{"formula": "orthorhombic caesium tetrachloropalladate(II)", "sg": "Cmce, #64", "xc": "r2SCAN+rVV10", "total magnetic moment per atom [μ_B/atom]": 0.00}
{"formula": "tetragonal cupric molybdate", "sg": "P4₂/m, #84", "measured": "CuMoO4 (P-1): volume = 11.13 Å³/atom (diffraction)", "xc": "r2SCAN", "volume [Å³/atom]": 22.8}
{"formula": "tetragonal Cs₂NiO₂", "sg": "I4/mmm, #139", "xc": "PBE", "computed minimum direct energy gap [eV]": 1.49}
{"formula": "PdPtF6", "sg": "R-3", "xc": "r2SCAN", "compression modulus [GPa]": 43}
{"formula": "CsZr2Se4", "sg": "P2/m", "xc": "r2SCAN+rVV10", "volume [Å³/atom]": 31.1}
{"formula": "orthorhombic MnFeSiO₄", "sg": "Cmc2₁, #36", "measured": "MnFeSiO4 (olivine, Pnma): density = 4.1 g/cm³ (printed as specific gravity)", "xc": "r2SCAN+U", "density ρ [g/cm³]": 4.49, "energy above the lowest-energy combination of other phases [meV/atom]": 36}
{"formula": "2H-barium cobaltate", "sg": "P6₃/mmc, #194", "xc": "HSE06", "bandgap calculated with the HSE06 hybrid functional [eV]": 2.65}
{"formula": "LuMn3Rh4", "sg": "Im-3m", "xc": "r2SCAN", "volume [Å³/atom]": 15.1}
{"formula": "monoclinic Mo₃Cl₇", "sg": "C2/m, #12", "xc": "r2SCAN+U+rVV10", "total magnetic moment per atom [μ_B/atom]": 0.00}
{"formula": "trigonal CuMnVO₆", "sg": "P3, #143", "xc": "r2SCAN", "density ρ [g/cm³]": 5.13, "energy above the lowest-energy combination of other phases [meV/atom]": 101, "energy of cohesion [eV per atom]": 4.92}
{"formula": "monoclinic K₃BiBr₃Cl₃", "sg": "Pc, #7", "xc": "HSE06", "computed minimum direct energy gap [eV]": 4.83}
{"formula": "CsReON2", "sg": "Pbcm", "xc": "r2SCAN", "density ρ [g/cm³]": 5.63, "energy of cohesion [eV per atom]": 4.98}
{"formula": "monoclinic Ca₂Y₂BeN₄", "sg": "C2/m, #12", "xc": "HSE06", "computed minimum direct energy gap [eV]": 1.88}
{"formula": "triclinic LiOsMoO₆", "sg": "P1, #1", "xc": "r2SCAN", "total magnetic moment per atom [μ_B/atom]": 0.00}
{"formula": "rhombohedral tristrontium diarsenate", "sg": "R3̄m, #166", "xc": "PBE", "volume [Å³/atom]": 17.9}
{"formula": "PSCl3", "sg": "P63mc", "xc": "r2SCAN+D4", "volume [Å³/atom]": 30.2}